Simulation summary

When the tin(II) phosphate (10-2) surface [P2_1/c, no. 14] (outermost layer O, subsurface O and 2 Sn) is calculated with r²SCAN, the azimuthally averaged tensile surface stress is 0.0 N/m.
When the CsCl-type VMn (111) surface (outermost layer Mn, subsurface V) is calculated with r²SCAN, the E_vac − EF is 3.92 eV.
When the BaLaBS4 (10-1) surface [P2_1/m, no. 11] (outermost layer La, subsurface 2 S, from the bulk band edges) is calculated with HSE06, the ionisation energy is 4.75 eV.
We ran r²SCAN on a random mixed crystal of Hf0.75Zr0.25O2 [P2_1/c, no. 14] and found that its enthalpy of formation is -3.79 eV per atom.
When a Mg substitutional on Sc in scandium(III) telluride [Fddd, no. 70] (on the 16g position, fractional coordinates 0.12, 0.12, 0.37) is calculated with r²SCAN+rVV10 with HSE06 band edges, the acceptor level (0/−1) above Ev is 0.01 eV and the acceptor level (0/−1) below Ec is 0.59 eV.
When a P substitutional on Ge paired with a P substitutional on Si in zinc-blende Si0.5Ge0.5 [F-43m, no. 216] (chemically ordered alloy) is calculated with HSE06 (remark: P_Ge–P_Si(+2) can rearrange into a lower defect; P_Ge–P_Si can rearrange into a lower defect), the double donor level (+2/+1) above Ev is 0.31 eV and the double donor level (+2/+1) below Ec is 0.78 eV.
We ran r²SCAN with HSE06 band edges on the N self-interstitial in wurtzite-derived magnesium germanium nitride and found that its spectral width of the emission at room temperature (e⁻ capture, initial q = +1) is 0.76 eV.
When a Sr substitutional on B in h-boron nitride is calculated with r²SCAN+rVV10 with HSE06 band edges, the number of unpaired spins in charge state +1 is 2, the number of unpaired spins in charge state 0 is 1 and the number of unpaired spins in charge state -1 is 0.00.
When the ZrAg2 (001) surface [I4/mmm, no. 139] (outermost layer Ag, subsurface Zr) is calculated with r²SCAN, the E_vac − EF is 4.48 eV.
When a random mixed crystal of YGa0.267Ge0.733 [Cmcm, no. 63] is calculated with r²SCAN, the V/N is 23.0 Å³/atom.
When the C12H10Eu2O16 (010) surface [P-1, no. 2] (outermost layer O, subsurface O and EuH, from the bulk band edges) is calculated with HSE06, the E_vac − E_CBM is 5.11 eV.
When a neutral S vacancy in MoSeS [P-6m2] (S-rich) is calculated with r²SCAN+rVV10, the ΔEf is 3.36 eV.
We ran HSE06 on the Sn vacancy in ordered MgSn0.5Si0.5P2 [I-4, no. 82] (remark: further charges may be stable) and found that its double donor level (+2/+1) above Ev is 1.05 eV, its double donor level (+2/+1) below Ec is 1.30 eV, its donor level (+1/0) above Ev is 1.09 eV, its donor level (+1/0) below Ec is 1.26 eV, its transition level (0/−2) above Ev is 2.14 eV and its transition level (0/−2) below Ec is 0.20 eV.
When Al2O3 [Pna21] is calculated with r²SCAN, the V/N is 9.0 Å³/atom. Experimentally, Al2O3 (Pna21) has a volume of 9.03 Å³/atom (diffraction).
When In vacancy in AgZnInTe3 [Cm] (in the growth that favours it most) is calculated with r²SCAN+rVV10 with HSE06 band edges (remark: further charges may be stable), the formation energy at the VBM for charge state +1 is 2.35 eV, the formation energy at the VBM for charge state 0 is 2.18 eV, the formation energy at the VBM for charge state -1 is 2.21 eV, the formation energy at the VBM for charge state -2 is 2.24 eV and the formation energy at the VBM for charge state -3 is 2.97 eV.
When interstitial H in SrNb2O4 [Pbcm] (in the growth that favours it most) is calculated with r²SCAN with HSE06 band edges, the formation energy at the VBM for charge state +1 is 1.68 eV and the formation energy at the VBM for charge state -1 is 2.27 eV.
When a N-on-In antisite defect in ordered In0.25Ga0.75N [Cm, no. 8] (reservoirs: phases into which the host would decompose) is calculated with r²SCAN with HSE06 band edges, the formation energy at the VBM for charge state +1 is 4.66 eV and the formation energy at the VBM for charge state 0 is 6.40 eV.
When a N substitutional on O in AgPtO2 [P2/m, no. 10] (site 2m at 0.27 0 0.37, in equilibrium with the phases into which the crystal would decompose) is calculated with r²SCAN with HSE06 band edges (remark: further charges may be stable), the formation energy at the VBM for charge state -1 is 3.58 eV.
We ran r²SCAN on the Ni7Ir (110) surface [Fm-3m, no. 225] (outermost layer half a layer of Ni, subsurface Ni3Ir) and found that its outward shift δz of outer Ni atoms with respect to mid-slab is -0.18 angstrom.
When N vacancy in Zn4P6ON12 [I-43m] is calculated with DD-RSH-CAM (remark: further charges may be stable), the transition level (+1/−1) above Ev is 3.71 eV, the transition level (+1/−1) below Ec is 1.99 eV, the double acceptor level (−1/−2) above Ev is 5.57 eV, the double acceptor level (−1/−2) below Ec is 0.12 eV, the triple acceptor level (−2/−3) above Ev is 5.67 eV and the triple acceptor level (−2/−3) below Ec is 0.02 eV.
We ran r²SCAN on the neutral Pb vacancy in minium (red lead) (Wyckoff site 8h, x = 0.15, y = 0.16, z = 0, lead-rich growth) and found that its ΔEf is 5.34 eV.
When the BaSr5Te6 (10-1) surface [C2/m, no. 12] (outermost layer BaSr5Te6, subsurface BaSr5Te6) is calculated with r²SCAN+rVV10, the surface energy is 0.42 J m-2.
We ran r²SCAN on dilute-limit Cu incorporation in filled beta-manganese Mo3Co2N (remark: it replaces Co; with a chemical potential of 0.0 eV for the replaced atom) and found that its ΔH_sol (elemental solute reference) is -0.03 eV.
We ran r²SCAN with HSE06 band edges on the O vacancy in K2ZrGe2O7 [C2/c, no. 15] (4e Wyckoff site, (x, y, z) = (0, 0.14, 0.25)) (remark: further charges may be stable) and found that its transition level (+2/0) above Ev is 2.73 eV and its transition level (+2/0) below Ec is 3.21 eV.